When CuZn2O3 in Cm, no. 8 is calculated with RPBE, the computed band gap is 0.00 eV.

We ran r2SCANh on rutile MgF2 and found that its computed band gap is 9.02 eV. Experimentally, it has a band gap of 12.0 eV.

We ran DFT (PBEsol) on ordered Mg0.25Cd0.25Zn0.5O in Pm, no. 6 and found that its computed band gap is 0.68 eV.

When Bi3Se4Br in C2/m is calculated with HSE06@PBE, the computed band gap is 1.52 eV.

We ran WC on SnWO5 in Pm, no. 6 (at a pressure of 5 GPa) and found that its computed band gap is 0.30 eV.

When M'-YTaO4 in P2/c (+1.2% biaxial strain in the (010) plane) is calculated with HSE06@PBE, the computed band gap is 5.92 eV. When YTaO4 (P2/c) is measured, the optical gap is 5.1 eV (at an unstated temperature, from absorption and luminescence, on a powder).

We ran optB88-vdW on ordered ReS1.5Te0.5 in Imm2, no. 44 (in the W2S3Te lattice) and found that its computed band gap is 0.00 eV.

We ran DFT (PBEsol) on Zr3Nb2C5 in I4/mmm (at 20 GPa) and found that its computed band gap is 0.00 eV.